Simulation summary

r²SCAN run on TaZnAl in Amm2, (010) slab finished: surface energy σ = 2.10 J m⁻²
GGA-PBEsol run on ThGe2 in Cmmm, (110) slab finished: surface energy σ = 1.15 J m⁻²
r²SCAN run on Sc5CO5 in C2/m finished: theoretical density = 4.01 g cm⁻³, energy relative to competing phases = 57 meV per atom, E_coh = 6.91 eV atom⁻¹, density of states at the Fermi energy = 0.18 per eV per atom
r2SCAN+rVV10 run on BiSbTe2 in P3m1 finished: heat of formation = -0.14 eV atom⁻¹
r2SCAN+rVV10 run on Ag2GeS3 in P212121 finished: cell volume per atom = 21.2 Å^3/atom; vs experiment: Ag2GeS3 (Cmc21): volume 22.06 Å³/atom (diffraction)
r²SCAN run on Fe3NiP2 in Amm2 finished: heat of formation = -0.36 eV atom⁻¹
r2SCAN+rVV10 run on Cd2Tl5 in I4/mmm finished: Wulff shape elongation = 1, flatness of the equilibrium crystal shape = 1.19, area-averaged γ of the equilibrium crystal shape (ECS) = 0.524 J m⁻², 5 nm particle formation energy = 0.138 eV atom⁻¹, sphericity of the Wulff shape = 0.96
a learned potential, on slabs that it relaxed and DFT didn't run on Sc5Ge3 in P6_3/mcm finished: Wulff-averaged surface energy from slabs optimized by a machine learning interatomic potential without DFT relaxation = 1.68 J m⁻², area fraction of the dominant facet family in the Wulff shape (MLIP-relaxed slabs, no DFT relaxation) = 27 %, Wulff shape flatness (MLIP-relaxed slabs, no DFT relaxation) = 1.2, Wulff shape elongation (MLIP-relaxed slabs, no DFT relaxation) = 1, Wulff shape sphericity (MLIP-relaxed slabs, no DFT relaxation) = 0.97
the study of a defect (r2SCAN+rVV10, against HSE06's band edges) run on In2AlSb3 in I-4m2, arsenic in an interstitial position (As_i) finished: defect formation energy E_f (E_F at midgap, most favorable chemical potentials) = 2.87 eV, energy to form the interstitial from its elemental reservoir at a mid-gap Fermi level = 2.14 eV
r²SCAN run on ZrSnO4 in Cmmm, temperature: 300, carriers: electrons, doping: 19 finished: ratio of the maximum n-type power factor along the best axis to the worst-axis power factor at the same carrier concentration (AMSET, 300 K) = 1.3, zT_max (n-type, 300 K, assumed κ_lat) = 0.12, electron deformation potential = 4.9 eV, optical dielectric constant (AMSET input) = 4.3, static dielectric constant used in AMSET = 18.4
r²SCAN run on Laves phase U2Fe3Ge finished: modulus of elasticity in shear = 27 GPa, elastic modulus = 75 GPa
r²SCAN run on UTcIr2 in P4/mmm finished: total magnetic moment per atom = 0.00 μB per atom